Computed values

Task: estimate the MACE-MPA-0 (machine-learned potential) result for AuAg9InSb (Pm).
Answer: shear modulus (VRH average) 18.98 GPa, Young's modulus E in the Hill approximation 52.53 GPa, VRH Poisson's ratio 0.384, longitudinal acoustic velocity (polycrystalline average) 3.135 km/s, polycrystalline transverse sound velocity 1.362 km/s and elastic Debye temperature θD 171.7 K

Q: What does PET-OMat-S+D3(BJ) (machine-learned potential) give for ScInAlN3 (C2/m)?
A: The shear modulus (VRH average) is 128.7 GPa, the Young's modulus E in the Hill approximation is 320.1 GPa, the VRH Poisson's ratio is 0.244, the longitudinal acoustic velocity (polycrystalline average) is 8.006 km/s, the polycrystalline transverse sound velocity is 4.661 km/s and the elastic Debye temperature θD is 698.9 K.

Task: estimate the PBE result for titanium orthosilicate (F-43m, No. 216) (constrained to the ZrSiO4 lattice).
Answer: shear modulus (VRH average) 32.45 GPa, Young's modulus E in the Hill approximation 83.01 GPa, C11 94.63 GPa, C12 46.61 GPa and C44 39.70 GPa

As measured, GaP (F-43m) has a shear modulus of 56.5 GPa, a Young's modulus of 140 GPa, a C11 of 141.2 GPa (zincblende, single crystal, 300 K, n-type, 1-8e16 cm-3), a C12 of 62.1 GPa (298 K), a C44 of 70.47 GPa (single crystal, 300 K) and a Poisson's ratio of 0.244 (isotropic average of measured elastic constants).
Q: What does PET-MAD-S 1.6 (machine-learned potential) give for zinc-blende GaP (F-43m)?
A: The shear modulus (VRH average) is 49.71 GPa, the Young's modulus E in the Hill approximation is 123.0 GPa, the C11 is 123.2 GPa, the C12 is 55.55 GPa, the C44 is 64.34 GPa and the VRH Poisson's ratio is 0.237.

Q: What does PET-OMat-S (machine-learned potential) give for double perovskite strontium gallium tantalate (Fm-3m, No. 225)?
A: The shear modulus (VRH average) is 86.68 GPa, the Young's modulus E in the Hill approximation is 220.5 GPa, the C11 is 261.4 GPa, the C12 is 110.9 GPa, the C44 is 95.27 GPa and the VRH Poisson's ratio is 0.272.

Q: What does PBEsol give for barium bromide (Fm-3m, No. 225) (constrained to the BaCl2 lattice)?
A: The shear modulus (VRH average) is 12.46 GPa, the Young's modulus E in the Hill approximation is 34.69 GPa, the C11 is 79.52 GPa, the C12 is 40.48 GPa and the C44 is 9.15 GPa.

Task: estimate the r2SCAN result for vacancy-ordered double perovskite rubidium hexaiodopalladate.
Answer: shear modulus (VRH average) 5.32 GPa, Young's modulus E in the Hill approximation 13.89 GPa, C11 16.15 GPa, C12 9.85 GPa, C44 7.54 GPa and VRH Poisson's ratio 0.306

In experiments on unstrained SrHfO3 (Pnma), the Young's modulus is 219.8 GPa (polycrystal). In experiments on unstrained SrHfO3 (orthorhombic perovskite, Pnma), the shear modulus is 87.9 GPa (ceramic, 298 K, 91% dense, ultrasonic pulse-echo).
Task: estimate the LDA result for strontium hafnate (Pm-3m, No. 221) (constrained to the SrTiO3 lattice).
Answer: shear modulus (VRH average) 153.2 GPa, Young's modulus E in the Hill approximation 402.1 GPa, C11 761.9 GPa, C12 155.4 GPa and C44 93.33 GPa

Task: estimate the MACE-MPA-0 (machine-learned potential) result for Cu2ScGaO4 (P-31m, No. 162).
Answer: shear modulus (VRH average) 47.25 GPa, Young's modulus E in the Hill approximation 126.6 GPa, largest normal-mode wavenumber at the simulation cell's Brillouin-zone center 702.2 1/cm and energy per atom referenced to the P-3m1 atomic arrangement 8.221 meV atom⁻¹

Task: estimate the PET-OMat-S (machine-learned potential) result for Li2TaNbO6 (R-3, No. 148).
Answer: shear modulus (VRH average) 96.04 GPa, Young's modulus E in the Hill approximation 234.3 GPa, C11 252.3 GPa, C12 47.43 GPa, C13 99.24 GPa and C33 267.3 GPa

Q: What does MACE-MPA-0 (machine-learned potential) give for MnCrAl2 (Fm-3m, No. 225)?
A: The shear modulus (VRH average) is 39.77 GPa, the Young's modulus E in the Hill approximation is 104.8 GPa, the C11 is 106.7 GPa, the C12 is 90.62 GPa, the C44 is 97.50 GPa and the VRH Poisson's ratio is 0.318.

Q: What does r2SCAN give for ordered Sn0.75Si0.25 (P-4m2, No. 115)?
A: The shear modulus (VRH average) is 31.51 GPa, the Young's modulus E in the Hill approximation is 78.54 GPa, the C11 is 97.72 GPa, the C12 is 20.78 GPa, the C13 is 35.96 GPa and the C33 is 83.23 GPa.

Task: estimate the SevenNet-0 (machine-learned potential) result for HgBa2Ca2Mn3O8 (P4/mmm, No. 123).
Answer: shear modulus (VRH average) 15.98 GPa, Young's modulus E in the Hill approximation 42.16 GPa, C11 128.3 GPa, C12 63.30 GPa, C13 14.07 GPa and C33 27.76 GPa

Q: What does MACE-MPA-0 (machine-learned potential) give for Sr2NbRuO6 (C2/m, No. 12)?
A: The shear modulus (VRH average) is 46.77 GPa, the Young's modulus E in the Hill approximation is 127.3 GPa, the VRH Poisson's ratio is 0.361, the longitudinal acoustic velocity (polycrystalline average) is 6.033 km/s, the polycrystalline transverse sound velocity is 2.812 km/s and the elastic Debye temperature θD is 400.3 K.

Q: What does PBEsol give for ordered Mg0.5Zn0.5O (P3m1, No. 156)?
A: The shear modulus (VRH average) is 43.18 GPa, the Young's modulus E in the Hill approximation is 116.9 GPa and the total energy with respect to the R3m structure is -15.17 meV atom⁻¹.

Experiment gives unstrained SnO2 (P42/mnm) a shear modulus of 101.7 GPa and a Young's modulus of 263 GPa (298 K).
Q: What does PBEsol give for fluorite-type SnO2 (Fm-3m) (on the lattice of ZrO2)?
A: The shear modulus (VRH average) is 66.45 GPa, the Young's modulus E in the Hill approximation is 181.2 GPa, the C11 is 525.8 GPa, the C12 is 68.30 GPa and the C44 is 19.00 GPa.

In experiments on unstrained CdS (P63mc), the C11 is 90.7 GPa and the C12 is 52.12 GPa (quoted from Bolef et al.). In experiments on unstrained CdS (hexagonal, P63mc), the shear modulus is 15 GPa (293 K, polycrystal average from single-crystal data) and the Young's modulus is 42 GPa (293 K, polycrystal average from single-crystal data). In experiments on unstrained CdS (wurtzite, P63mc), the C13 is 48 GPa (single crystal, isothermal, static bending and torsion) and the C33 is 91.8 GPa.
Task: estimate the PET-OMAD-S (machine-learned potential) result for cadmium sulphide (P6_3mc, No. 186) (constrained to the CdSe lattice).
Answer: shear modulus (VRH average) 19.19 GPa, Young's modulus E in the Hill approximation 48.11 GPa, C11 59.34 GPa, C12 21.51 GPa, C13 16.36 GPa and C33 65.28 GPa

Q: What does MACE-MPA-0 (machine-learned potential) give for ordered RuGe0.25Si0.75 (R3, No. 146)?
A: The shear modulus (VRH average) is 107.3 GPa, the Young's modulus E in the Hill approximation is 266.1 GPa, the C11 is 341.6 GPa, the C12 is 110.5 GPa, the C13 is 73.27 GPa and the C33 is 341.3 GPa.

Q: What does MACE-MPA-0 (machine-learned potential) give for MoSnSe4 (Imma, No. 74)?
A: The shear modulus (VRH average) is 12.82 GPa, the Young's modulus E in the Hill approximation is 33.01 GPa, the VRH Poisson's ratio is 0.288, the longitudinal acoustic velocity (polycrystalline average) is 2.759 km/s, the polycrystalline transverse sound velocity is 1.506 km/s and the elastic Debye temperature θD is 168.8 K.

Measurements on Ge3N4 (Fd-3m) find a shear modulus of 188 GPa (laser ultrasonics).
Q: What does PET-OMat-S+D3(BJ) (machine-learned potential) give for germanium nitride (I-43d, No. 220)?
A: The shear modulus (VRH average) is 96.62 GPa, the Young's modulus E in the Hill approximation is 247.2 GPa, the C11 is 259.7 GPa, the C12 is 150.0 GPa and the C44 is 141.2 GPa.

Task: estimate the PBE result for HfNbO4 (C2/m, No. 12).
Answer: shear modulus (VRH average) 51.60 GPa, Young's modulus E in the Hill approximation 141.0 GPa, VRH Poisson's ratio 0.366, longitudinal acoustic velocity (polycrystalline average) 6.082 km/s, polycrystalline transverse sound velocity 2.794 km/s and elastic Debye temperature θD 388.5 K

Q: What does PET-OMat-S (machine-learned potential) give for ordered Ga0.5Al0.5P (R3m, No. 160)?
A: The shear modulus (VRH average) is 48.60 GPa, the Young's modulus E in the Hill approximation is 120.8 GPa, the C11 is 151.8 GPa, the C12 is 46.35 GPa, the C13 is 37.07 GPa and the C33 is 160.8 GPa.

Task: estimate the SevenNet-l3i5 (machine-learned potential) result for Sn5Ge4Si (R3m).
Answer: shear modulus (VRH average) 16.67 GPa, Young's modulus E in the Hill approximation 44.87 GPa, C11 71.19 GPa, C12 36.57 GPa, C13 36.07 GPa and C33 77.21 GPa

Task: estimate the PW91 result for β-SrBr2 (Fm-3m).
Answer: shear modulus (VRH average) 9.93 GPa, Young's modulus E in the Hill approximation 26.79 GPa, C11 59.30 GPa, C12 14.75 GPa and C44 5.38 GPa

Q: What does PET-OMat-S (machine-learned potential) give for Rh2NiCu (Cm, No. 8)?
A: The shear modulus (VRH average) is 71.78 GPa, the Young's modulus E in the Hill approximation is 191.5 GPa, the VRH Poisson's ratio is 0.334, the longitudinal acoustic velocity (polycrystalline average) is 5.210 km/s, the polycrystalline transverse sound velocity is 2.601 km/s and the elastic Debye temperature θD is 371.1 K.

Q: What does PET-OMat-S (machine-learned potential) give for InGa2Sb3 (P3m1, No. 156)?
A: The shear modulus (VRH average) is 22.46 GPa, the Young's modulus E in the Hill approximation is 56.73 GPa, the C11 is 71.02 GPa, the C12 is 28.61 GPa, the C13 is 18.06 GPa and the C33 is 87.55 GPa.

Q: What does PET-OMAD-S (machine-learned potential) give for Ag3Zn (Pm-3m)?
A: The shear modulus (VRH average) is 37.27 GPa, the Young's modulus E in the Hill approximation is 100.5 GPa, the C11 is 142.2 GPa, the C12 is 94.74 GPa, the C44 is 50.42 GPa and the VRH Poisson's ratio is 0.348.

Task: estimate the rev-vdW-DF2 result for 1T-HfS2 (P-3m1).
Answer: shear modulus (VRH average) 27.47 GPa, Young's modulus E in the Hill approximation 66.63 GPa, C11 144.5 GPa, C12 27.05 GPa and C13 8.50 GPa

Task: estimate the MACE-MPA-0 (machine-learned potential) result for LaPt2Zn (P6_3/mmc, No. 194).
Answer: shear modulus (VRH average) 39.89 GPa, Young's modulus E in the Hill approximation 108.1 GPa, C11 199.6 GPa, C12 100.4 GPa, C13 86.21 GPa and C33 182.0 GPa

Task: estimate the rigid-ion Morse (force field) result for CaZnO2 (P3m1).
Answer: shear modulus (VRH average) 8.96 GPa, Young's modulus E in the Hill approximation 26.03 GPa, C11 106.7 GPa, C12 71.58 GPa, C13 82.90 GPa and C33 169.2 GPa

In experiments on MnS (NaCl structure, Fm-3m), the Debye temperature is 420 K (from elastic constants, from measured elastic constants).
Q: What does PET-OMat-S (machine-learned potential) give for manganese(II) sulfide (P6_3/mmc, No. 194)?
A: The shear modulus (VRH average) is 31.28 GPa, the Young's modulus E in the Hill approximation is 75.48 GPa, the VRH Poisson's ratio is 0.206, the longitudinal acoustic velocity (polycrystalline average) is 4.204 km/s, the polycrystalline transverse sound velocity is 2.557 km/s and the elastic Debye temperature θD is 340.3 K.

Q: What does PW91 give for Hg3S2Se (P3m1, No. 156) (remark: doubtful)?
A: The shear modulus (VRH average) is 14.19 GPa, the Young's modulus E in the Hill approximation is 38.72 GPa, the C11 is 71.55 GPa, the C12 is 38.08 GPa, the C13 is 32.86 GPa and the C33 is 79.18 GPa.